Computed values

| formula | space group | case | theory | average volume per atom [Å³ per atom] | experiment |
|---|---|---|---|---|---|
| YTiGe | #129 | - | r²SCAN+SOC | 21.0 | volume 20.85 Å³/atom (diffraction) |
| NaZn2GaO4 | #121 | (110) plane strained biaxially by -1% | DFT (PBEsol) | 12.1 | - |
| KSrRhH6 | #216 | (110) plane strained biaxially by +2% | PET-OMAD-S (machine-learned potential) | 12.8 | - |
| Ag2Se | #63 | - | PET-OMAD-S (machine-learned potential) | 18.1 | Ag2Se (P212121): volume 19.86 Å³/atom (290 K, diffraction) |
| InSiTe3 | #162 | (0001) plane strained biaxially by +1.6% | HSE06+D3 | 32.1 | - |
| NbNi2Si3 | P-4m2 | - | DFT (PBEsol) | 14.1 | - |
| CaCd2Sb2 | #164 | under 4 GPa pressure | BEEF-vdW | 27.7 | CaCd2Sb2 (P-3m1) at ambient pressure: volume 28.44 Å³/atom (diffraction) |
| Ta4ZrNbW2Co4 | Amm2 | +1.5% biaxial strain in the (001) plane | DFT (r2SCAN) | 15.5 | - |
| Pb2CaSbBr2Cl | #123 | - | optB88-vdW | 34.0 | - |
| Ti2Ge | #189 | - | DFT (r2SCAN) | 16.2 | - |
| MgCd2ZnSO3 | Pm | +0.8% uniaxial strain along [010] | hybrid DFT (HSE06) | 15.9 | - |
| InBPSb | #160 | - | DFT (r2SCAN) | 21.9 | - |